Calculated properties

Q: What does HSE06+D3(BJ) give for C₁₈H₄Br₄N₄S₄ (space group P1̄, No. 2)?
A: The calculated smallest direct gap is 2.068 eV.

In experiments on TiSe2 (P-3c1), the band gap is 0.09 eV (film, 3 layers, 10 K, ARPES).
Q: What does HSE give for TiSe₂ (space group Pbcn, No. 60)?
A: The calculated smallest direct gap is 0.662 eV.

Task: estimate the GGA-PBEsol result for CsBrF6 (space group R-3m).
Answer: calculated smallest direct gap 3.953 eV

Q: What does GW (G₀W₀@r2SCAN) give for an isolated sheet of HfZrTi₂Se₈?
A: The calculated smallest direct gap is 0.985 eV.

Q: What does HSE give for InAl5As3P3 (space group P3m1)?
A: The calculated smallest direct gap is 2.044 eV and the hole mass (harmonic mean over directions) is 0.313 m_e.

Task: estimate the DD-RSH-CAM result for Si3H10Cl2N2O4 (space group P-1).
Answer: calculated smallest direct gap 8.851 eV

Task: estimate the DFT-LDA result for Y₂GaAlN₄ (space group C2/m, No. 12) (-0.5% [010] uniaxial strain).
Answer: calculated smallest direct gap 1.619 eV

Q: What does HSE06+D3 give for Bi₃SbSe₂Te₄ (space group Pm, No. 6) ((010) biaxial strain, ε = -1%)?
A: The calculated smallest direct gap is 0.500 eV.